Task: estimate the r²SCAN result for AgBa2F8La (space group I4/mmm, tetragonal) (remark: without LO-TO splitting).
Answer: maximum zone-center phonon frequency (no LO-TO splitting) 388 cm-1

Task: estimate the HSE06 result for Nb2NiPt (space group I4/mmm, tetragonal) (remark: without LO-TO splitting).
Answer: maximum zone-center phonon frequency (no LO-TO splitting) 276 cm-1

Q: What does r²SCAN give for Hf3S8Zr (space group C2/m, monoclinic) (remark: without LO-TO splitting)?
A: The maximum zone-center phonon frequency (no LO-TO splitting) is 412 cm-1.

Q: What does PBEsol give for Hg4S4TeZn (space group Imm2, orthorhombic) (using the Cd4ZnS4Te cell parameters) (remark: without LO-TO splitting)?
A: The maximum zone-center phonon frequency (no LO-TO splitting) is 284 cm-1.

Q: What does GFN1-xTB (tight binding) give for AlGaP2 (space group R-3m, rhombohedral) (remark: without LO-TO splitting)?
A: The maximum zone-center phonon frequency (no LO-TO splitting) is 433 cm-1.

When GaN (F-43m) at ambient pressure is measured, the highest zone-centre phonon is 552 cm⁻¹.
Q: What does PET-OMat-S (machine-learned potential) give for zincblende gallium nitride (at 8 GPa) (remark: without LO-TO splitting)?
A: The maximum zone-center phonon frequency (no LO-TO splitting) is 548 cm-1.

Q: What does r²SCAN give for LaAuO (space group P4/nmm) (remark: without LO-TO splitting)?
A: The maximum zone-center phonon frequency (no LO-TO splitting) is 438 cm-1.

Task: estimate the r²SCAN+rVV10 result for MnS4Sn (space group P2/m, monoclinic) (sheared by +4.5% between the [010] and [001] axes) (remark: without LO-TO splitting).
Answer: maximum zone-center phonon frequency (no LO-TO splitting) 358 cm-1